DFT results

According to r2SCAN meta-GGA, Ta2V4C3 (P3m1) has an ab-plane electron-phonon resistivity at 300 K of 32.82 μΩ·cm, a c-axis electron-phonon resistivity at 300 K of 33.14 μΩ·cm, an electron-phonon coupling parameter of 0.251 and an electronic mean free path ℓ at 300 K of 10.60 nm.

According to PET-MAD-S 1.6+D3(BJ) (machine-learned potential), SnS2 (R-3m) (+4.5% [1-100] uniaxial strain) (remark: without LO-TO splitting) has a maximum zone-center phonon frequency (no LO-TO splitting) of 361 cm-1. In experiments on unstrained SnS2 (P-3m1), the highest zone-centre phonon is 339 cm⁻¹ (single crystal, room-temperature far-infrared reflectivity).

At the GGA-PBEsol level, SnSiC (Imm2) (same cell size and shape as GeSiC) shows a minimum optical phonon frequency ω_min at the Γ point (imaginary modes negative) of 25.60 cm-1.

At the r2SCAN meta-GGA level, BiSAt (P21/m) shows a unit cell dimension a of 7.395 Å, a unit-cell parameter b of 4.238 Å, a unit cell dimension c of 7.425 Å, a ρ of 6.473 g/cc, an average nearest-neighbor distance of 2.878 Å and a ∠(a, c) of the conventional cell of 96.03 deg.

According to HSE06 hybrid DFT, MnRh2Sb (Fm-3m) (same cell size and shape as MnCo2Sb) has a minimum optical phonon frequency ω_min at the Γ point (imaginary modes negative) of 218.8 cm-1.

At the B1WC level, cubic YOF (F-43m) shows a minimum optical phonon frequency ω_min at the Γ point (imaginary modes negative) of 278.5 cm-1.

According to GGA-PBEsol, MnMo3Co4 (I4/mmm) has a cell volume per atom of 12 A^3/atom.

According to LAK, InAl3P3Sb (Pmm2) has a CBM effective mass of 0.32 mₑ.

At the WC level, Ca2MgPAs (Cmc21) (+2.4% biaxial (010) strain at constant perpendicular cell length) shows a calculated band gap Eg of 1.3 eV.

At the r2SCAN meta-GGA level, LaPbO2Br (I4mm) (+2% biaxial (001) strain at constant perpendicular cell length) shows an energy difference ΔE with respect to the unstrained lattice of 7.644 meV atom⁻¹ and an average in-plane stress (σxx + σyy)/2 (tensile > 0) of 2.623 GPa.

At the HSE06 hybrid DFT level, hcp Hf ((10-10) in-plane biaxial strain of -0.5%) shows a N(E) within ~0.2 eV of EF of 0.496 states/eV per atom, a Fermi-surface average of vF of 5.514 10⁵ m/s, an energy difference ΔE with respect to the unstrained lattice of 0.739 meV atom⁻¹ and an average in-plane stress (σxx + σyy)/2 (tensile > 0) of -1.008 GPa.

According to r2SCAN meta-GGA, L12 TiAl3 (strained +1.5% in shear between [110] and [001]) has a minimum optical phonon frequency ω_min at the Γ point (imaginary modes negative) of 270.4 cm-1.

According to GGA-PBEsol, Ti6Al2C (P4/mmm) has an elastic stiffness coefficient c33 of 200.3 GPa, an elastic stiffness coefficient c44 of 94.59 GPa, a ν_VRH of 0.244, a polycrystalline longitudinal sound velocity of 7.641 km s⁻¹, a shear sound speed (polycrystalline) of 4.446 km s⁻¹ and an elastic-constant Debye temperature TD of 594.6 K.

At the GGA-PBEsol level, NbMoVCrC2 (P4mm) shows a formation energy of -0.3 eV atom⁻¹.

According to r²SCAN-L, MoRhAg (Imm2) has a formation energy of 0.2 eV atom⁻¹.

According to PET-OMAD-S (machine-learned potential), HgZnS2 (I-42d) has a bulk modulus B of 67 GPa.

At the SevenNet-0 (machine-learned potential) level, Ta5V (P-3m1) shows a minimum optical phonon frequency ω_min at the Γ point (imaginary modes negative) of 62.24 cm-1.

According to PET-OMAD-S (machine-learned potential), GaAlP2 (P3m1) has a cell volume per atom of 20 A^3/atom.

According to SevenNet-l3i5 (machine-learned potential), KHF2 (R-3m) has a formation energy of -2.3 eV atom⁻¹. In the lab, KHF2 (α, I4/mcm) shows a formation enthalpy of -221.72 kcal/mol (298 K).

At the HSE06 hybrid DFT level, Na4OBrI (I4mm) shows a calculated band gap Eg of 3.5 eV.

At the r²SCAN+D3(BJ)-ATM level, Zr3TiN4O2 (Amm2) shows a static relative permittivity of 17.

At the TASK level, MgSbO3 (R-3) shows a calculated band gap Eg of 2.7 eV.

At the GGA-PBEsol level, Mg2AuCu (Fm-3m) shows a minimum optical phonon frequency ω_min at the Γ point (imaginary modes negative) of 83.50 cm-1, an electron-phonon coupling parameter of 0.341 and an electronic mean free path ℓ at 300 K of 17.34 nm.

At the HSE06 hybrid DFT level, Pt4SeS3 (I-42m) (remark: doubtful) shows a CBM effective mass of 1.04 mₑ.

At the r2SCAN meta-GGA level, B7P2N3Sb2 (R3m) shows a cell volume per atom of 11 A^3/atom.

At the r2SCAN meta-GGA level, Rb3CdH5 (I4/mcm) ((001) in-plane biaxial strain of +2.4%) shows a minimum optical phonon frequency ω_min at the Γ point (imaginary modes negative) of 26.93 cm-1, a ⟨ε∞⟩ of 2.864, a static refractive index n(0) averaged over directions of 1.692 and a birefringence Δn (ne − no) of 0.020.

According to DFT-LDA, Sr5MgO6 (C2/m) ((100) in-plane biaxial strain of +2%) has an energy difference ΔE with respect to the unstrained lattice of 7.781 meV atom⁻¹ and an average in-plane stress (σxx + σyy)/2 (tensile > 0) of 3.980 GPa.

At the r²SCAN+rVV10 level, Mg2Hg2ZnS5 (R3m) ((11-20) in-plane biaxial strain of -2.25%) shows a cell volume per atom of 23 A^3/atom.

According to mTASK, Na3MoO3F3 (R3) ((0001) in-plane biaxial strain of -3%) has a calculated band gap Eg of 5.3 eV.

At the r2SCAN meta-GGA level, Ba2PbSnO6 (C2/m) shows a CBM effective mass of 0.34 mₑ.

At the rVV10 level, HfSnSe2Te2 (C2/m) ((100) in-plane biaxial strain of -1%) shows a unit cell dimension a of 14.60 Å, a unit-cell parameter b of 3.891 Å, a unit cell dimension c of 7.235 Å, a ρ of 6.609 g/cc, an average nearest-neighbor distance of 2.831 Å and a shortest bond length from Sn to its first coordination sphere of 2.902 Å.

According to PBEsol+DMFT, Ta2WVC4 (Amm2) has a max. long-lived d moment (PM state) of 0.246 μB, a largest instantaneous d-electron local moment of 1.756 μB and a quasiparticle mass renormalization of 1.094.